r2SCAN run on BeCd3Se2Te2 in Pmm2, no. 25, fixed BeHg3Se2Te2 cell (remark: without LO-TO splitting) finished: maximum zone-center phonon frequency (no LO-TO splitting) = 433 cm⁻¹
PBEsol run on LaLuO3 in R-3, no. 148 (remark: without LO-TO splitting) finished: maximum zone-center phonon frequency (no LO-TO splitting) = 561 cm⁻¹
SevenNet-0 (machine-learned potential) run on InAuO2 in P63/mmc (remark: without LO-TO splitting) finished: maximum zone-center phonon frequency (no LO-TO splitting) = 585 cm⁻¹
AM05 run on LuAgO in P4/nmm (remark: without LO-TO splitting) finished: maximum zone-center phonon frequency (no LO-TO splitting) = 578 cm⁻¹
HSE06 run on Zr3TaV4Ge4 in I4mm, no. 107 (remark: without LO-TO splitting) finished: maximum zone-center phonon frequency (no LO-TO splitting) = 346 cm⁻¹
MACE-MPA-0 (machine-learned potential) run on BeOsPb in I4mm, no. 107 (remark: without LO-TO splitting) finished: maximum zone-center phonon frequency (no LO-TO splitting) = 419 cm⁻¹
PBEsol run on Y2Se3 in Fddd, no. 70, fixed Y2S3 cell (remark: without LO-TO splitting) finished: maximum zone-center phonon frequency (no LO-TO splitting) = 252 cm⁻¹
r2SCAN run on Na2YBiTe4 in P2/m, +1% biaxial strain in the (100) plane (remark: without LO-TO splitting) finished: maximum zone-center phonon frequency (no LO-TO splitting) = 171 cm⁻¹
HSE06+D3(BJ) run on ordered Zr0.5Ti0.5Te2 in P2/m, no. 10, under biaxial strain of +2.4% in the (100) plane (remark: without LO-TO splitting) finished: maximum zone-center phonon frequency (no LO-TO splitting) = 273 cm⁻¹
PET-OMAD-S (machine-learned potential) run on infinite-layer CaCuO2, +3% biaxial strain parallel to (100), zero out-of-plane strain (remark: without LO-TO splitting) finished: maximum zone-center phonon frequency (no LO-TO splitting) = 576 cm⁻¹ [lab value: CaCuO2 (infinite-layer, P4/mmm): highest zone-centre phonon = 573 cm⁻¹ (film, 300 K, infrared reflectivity)]
PET-OMAD-S (machine-learned potential) run on B2 NiAl in Pm-3m, no. 221 (remark: without LO-TO splitting) finished: maximum zone-center phonon frequency (no LO-TO splitting) = 297 cm⁻¹
r2SCAN run on lithium niobate-type MgTiO3, uniaxial [0001] strain of -1.5% (remark: without LO-TO splitting) finished: maximum zone-center phonon frequency (no LO-TO splitting) = 796 cm⁻¹ [lab value: unstrained MgTiO3 (R-3): highest zone-centre phonon = 714 cm⁻¹ (powder, 293 K, Raman spectroscopy)]
PET-OMat-S (machine-learned potential) run on Ru2AlCu in R-3m (remark: without LO-TO splitting) finished: maximum zone-center phonon frequency (no LO-TO splitting) = 363 cm⁻¹
MACE-MPA-0 (machine-learned potential) run on LaYMn2Rh2P4 in C222 (remark: without LO-TO splitting) finished: maximum zone-center phonon frequency (no LO-TO splitting) = 330 cm⁻¹
r2SCAN run on ZnS in P42/mnm, no. 136 (remark: without LO-TO splitting) finished: maximum zone-center phonon frequency (no LO-TO splitting) = 356 cm⁻¹ [lab value: ZnS (F-43m): highest zone-centre phonon = 278 cm⁻¹ (at 16 K, by Raman scattering)]
PET-OMAD-S (machine-learned potential) run on KNa2AsO4 in I-42m, no. 121 (remark: without LO-TO splitting) finished: maximum zone-center phonon frequency (no LO-TO splitting) = 769 cm⁻¹
PBEsol run on MoZr3Nb2N6 in P-6m2, no. 187 (remark: without LO-TO splitting) finished: maximum zone-center phonon frequency (no LO-TO splitting) = 654 cm⁻¹
r2SCAN run on Ga2AlBi3 in Pmm2, no. 25 (remark: without LO-TO splitting) finished: maximum zone-center phonon frequency (no LO-TO splitting) = 291 cm⁻¹
MACE-MPA-0 (machine-learned potential) run on TaNb3AsBi3 in Pmm2, no. 25, uniaxial [010] strain of +2.4% (remark: without LO-TO splitting) finished: maximum zone-center phonon frequency (no LO-TO splitting) = 199 cm⁻¹
HSE06 run on Ge3Si5 in I-42m (remark: without LO-TO splitting) finished: maximum zone-center phonon frequency (no LO-TO splitting) = 488 cm⁻¹
HSE06 run on Ca2Co4B4ON in Cmmm, no. 65, uniaxial [100] strain of +2.4% (remark: without LO-TO splitting) finished: maximum zone-center phonon frequency (no LO-TO splitting) = 1152 cm⁻¹
PBEsol run on ZrCo4Sn in F-43m (remark: without LO-TO splitting) finished: maximum zone-center phonon frequency (no LO-TO splitting) = 334 cm⁻¹
MACE-MPA-0 (machine-learned potential) run on HfV4 in C2/m, no. 12 (remark: doubtful: it relaxed to a cell whose proportions differ from the given one's by over 8%; without LO-TO splitting) finished: maximum zone-center phonon frequency (no LO-TO splitting) = 217 cm⁻¹
PET-OMat-S (machine-learned potential) run on BeO2 in Pa-3, no. 205 (remark: without LO-TO splitting) finished: maximum zone-center phonon frequency (no LO-TO splitting) = 894 cm⁻¹
MACE-MPA-0 (machine-learned potential) run on CoInSb in F-43m, no. 216 (remark: without LO-TO splitting) finished: maximum zone-center phonon frequency (no LO-TO splitting) = 159 cm⁻¹
rVV10 run on TaWSe2Te2 in P3m1 (remark: without LO-TO splitting) finished: maximum zone-center phonon frequency (no LO-TO splitting) = 255 cm⁻¹
HSE06 run on Y2AlInO6 in Cm, no. 8, under biaxial strain of -1% in the (100) plane (remark: without LO-TO splitting) finished: maximum zone-center phonon frequency (no LO-TO splitting) = 756 cm⁻¹
rVV10 run on Ge2Sn3S4Se6 in P3m1 (remark: without LO-TO splitting) finished: maximum zone-center phonon frequency (no LO-TO splitting) = 309 cm⁻¹
HSE06 run on V4CuZn in P4/mmm, no. 123 (remark: without LO-TO splitting) finished: maximum zone-center phonon frequency (no LO-TO splitting) = 320 cm⁻¹
LDA run on PbAt2 in P63mc, no. 186, uniaxially strained by +2.4% along [11-20], zero transverse strain (remark: without LO-TO splitting) finished: maximum zone-center phonon frequency (no LO-TO splitting) = 112 cm⁻¹
r2SCAN run on CaCu2Sn2 in C2/m, -1.5% uniaxial strain along [001] (remark: without LO-TO splitting) finished: maximum zone-center phonon frequency (no LO-TO splitting) = 222 cm⁻¹
LDA run on GaBrI2 in C2/m, no. 12, at 1.5 GPa (remark: without LO-TO splitting) finished: maximum zone-center phonon frequency (no LO-TO splitting) = 284 cm⁻¹